DFT results

At the hybrid DFT (HSE06) level, HfZrAu$_2$ [P4mm, tetragonal] (remark: without LO-TO splitting) shows an ω$_{max}$(Γ) of 203 cm⁻¹. According to DFT (PBEsol), WPdNi [Cmcm] has a density of states within about 0.2 eV of the Fermi energy of 0.663 states/eV per atom, a shear modulus (VRH average) of 104.5 GPa, an aggregate Young's modulus Y (VRH) of 278.0 GPa, a Voigt-Reuss-Hill Poisson ratio ν$_{VRH}$ of 0.330, a longitudinal sound speed in the polycrystalline material of 5.328 km s⁻¹ and a speed of sound (shear waves, polycrystal) of 2.683 km s⁻¹. At the MS1 level, C40 chromium disilicide [P6$_2$22, hexagonal] ([0001] axis strained uniaxially by -2.4%) shows a strain energy of 8.863 meV/atom and a uniaxial stress (+ tensile, − compressive) of -10.37 GPa. At the rVV10 level, PtSnTe3S [P3m1] (-1% uniaxial strain along [11-20]) shows a calculated electronic band gap of 0.00 eV. At the DFT (PBEsol) level, Na2InGaS4 [I-42m] shows a calculated electronic band gap of 1.42 eV. According to PET-OMAD-S (machine-learned potential), HgZnSn$_2$Sb$_4$ [I$\bar{4}$, tetragonal] has a cell volume per atom of 32.5 Å3/atom. According to DFT (r2SCAN), Fr2PdPtO4 [#38] has an average distance from Pd to its 4 nearest neighbors of 1.966 angstrom. At the DFT (PBEsol) level, Ti$_2$W$_2$C$_3$ [Imm2, orthorhombic] shows an E$_{form}$ of -0.51 eV atom⁻¹. At the DFT (PBEsol) level, SrAu$_4$ZnIn [I$\bar{4}$m2, tetragonal] shows a density of states within about 0.2 eV of the Fermi energy of 0.374 states/eV per atom. According to rVV10, Al$_3$VO$_4$Cl$_4$ [Fmm2, orthorhombic] (remark: without LO-TO splitting) has an ω$_{max}$(Γ) of 739 cm⁻¹. At the HSE06+D3(BJ) level, CuAu$_3$F$_8$ [C2/m, monoclinic] shows a cell volume per atom of 14.7 Å3/atom. At the GW (G₀W₀@r2SCAN) level, Sn$_3$SeS$_5$ [R3, rhombohedral] shows a calculated min. direct gap of 2.460 eV. At the DFT-LDA level, LaScO3 [P-6m2] shows a cell volume per atom of 18.0 Å3/atom. As measured, LaScO3 (Pnma) has a volume of 13.31 Å³/atom (diffraction). According to AM05, B2 MnRh (biaxially strained by +2.4% in the (110) plane) has a cell volume per atom of 13.7 Å3/atom. In experiments on unstrained MnRh (Pm-3m), the volume is 14.10 Å³/atom (diffraction). At the DFT (PBEsol) level, Cu$_2$HgSnSe$_3$Te [Cm, monoclinic] (biaxially strained by -0.5% in the (010) plane) shows a lowest q = 0 optical phonon frequency ν$_{opt}$ (minus sign if imaginary) of 34.29 cm⁻¹. According to DFT (r2SCAN), CsMg$_4$PAs$_2$ [P4/mmm, tetragonal] (4.5 GPa) has a cell parameter a of 4.314 angstrom, a c lattice constant of 10.09 angstrom, a density ρ of 3.634 g/cm³, an avg. NN distance r$_{NN}$ of 2.710 angstrom, a minimum first-shell coordination distance d$_{min}$ of Cs of 3.703 angstrom and a longest Cs bond length in the first coordination shell of 4.314 angstrom. According to DFT (r2SCAN), Ni$_2$AlGe [P4/mmm, tetragonal] has a cell volume per atom of 11.9 Å3/atom. According to hybrid DFT (HSE06), In$_2$Al$_4$N$_3$Sb$_3$ [P3m1, trigonal] has a calculated electronic band gap of 0.00 eV. At the MACE-MPA-0 (machine-learned potential) level, Sr$_3$GeO [Imma, orthorhombic] shows an E$_{form}$ of -1.48 eV atom⁻¹. At the DFT (PBEsol) level, Hf$_4$ZnGaN$_2$ [P$\bar{6}$m2, hexagonal] shows a cell parameter a of 3.195 angstrom, a c lattice constant of 13.73 angstrom, a density ρ of 12.00 g/cm³ and an avg. NN distance r$_{NN}$ of 2.382 angstrom. According to DFT (PBEsol), Sn$_2$GeSi [R3m, rhombohedral] has a density of states within about 0.2 eV of the Fermi energy of 0.115 states/eV per atom, a shear modulus (VRH average) of 30.25 GPa, an aggregate Young's modulus Y (VRH) of 76.67 GPa, a second-order elastic constant C$_{11}$ of 97.30 GPa, a second-order elastic constant C$_{12}$ of 36.58 GPa and a second-order elastic constant C$_{13}$ of 29.06 GPa. At the DFT (PBEsol) level, monoclinic zirconia (remark: without LO-TO splitting) shows an ω$_{max}$(Γ) of 738 cm⁻¹. When it is measured, the highest zone-centre phonon is 757 cm⁻¹ (monoclinic, highest Raman-active mode, Raman spectroscopy). At the DFT (PBEsol) level, AgAlSnS$_4$ [I$\bar{4}$, tetragonal] (ε$_{biax}$ = +1.6% in the (001) plane, all other strains zero) shows a lowest q = 0 optical phonon frequency ν$_{opt}$ (minus sign if imaginary) of 57.62 cm⁻¹, an orientationally averaged electronic relative permittivity ε$_r$,∞ of 6.704, a directionally averaged long-wavelength refractive index of 2.589 and a Δn (n$_e$ − n$_o$) of -0.053. At the DFT-LDA level, Mg$_2$Zn$_3$O$_5$ [I4/mmm, tetragonal] (remark: doubtful: it includes the strain energy of another functional's geometry) shows an E$_{form}$ of -2.18 eV atom⁻¹.